ordered Mg0.25Zn0.75Se0.75Te0.25 (Pmm2, #25); PET-OMAD-S (machine-learned potential); volume per atom 24.7 Å³/atom
GeSi2 (P-3m1, #164), under 0.5 GPa; GFN1-xTB (tight binding); volume per atom 22.6 Å³/atom
Y6SbAs3Se2 (C2); r²SCAN+SOC; volume per atom 25.3 Å³/atom
Cu4AgTi (F-43m, #216); LDA; volume per atom 12.5 Å³/atom
AlNbO4 (F-43m); PBEsol; volume per atom 23.7 Å³/atom
Pb3SnSTeSe2 (Pmm2, #25), +2% [100] uniaxial strain; optB88-vdW; volume per atom 31.9 Å³/atom
Cs3RbNa2P2 (P3m1); r2SCAN; volume per atom 37.9 Å³/atom
rock-salt HfN (Fm-3m, #225), -0.8% [111] uniaxial strain; LDA; volume per atom 11.0 Å³/atom [measured: unstrained HfN (Fm-3m): volume = 11.53 Å³/atom (diffraction)]
Rh2TiGe2 (I4/mmm, #139), +2% equibiaxial strain in (001); HSE06; volume per atom 16.1 Å³/atom
famatinite (Cu3SbS4); HSE06; volume per atom 19.7 Å³/atom [measured: volume = 19.55 Å³/atom (diffraction)]
ZrCoAs (F-43m), +1.2% biaxial strain in the (001) plane; r²SCAN-L; volume per atom 16.7 Å³/atom
AgMnCdAlO4 (I-4); PET-OMat-S (machine-learned potential); volume per atom 14.2 Å³/atom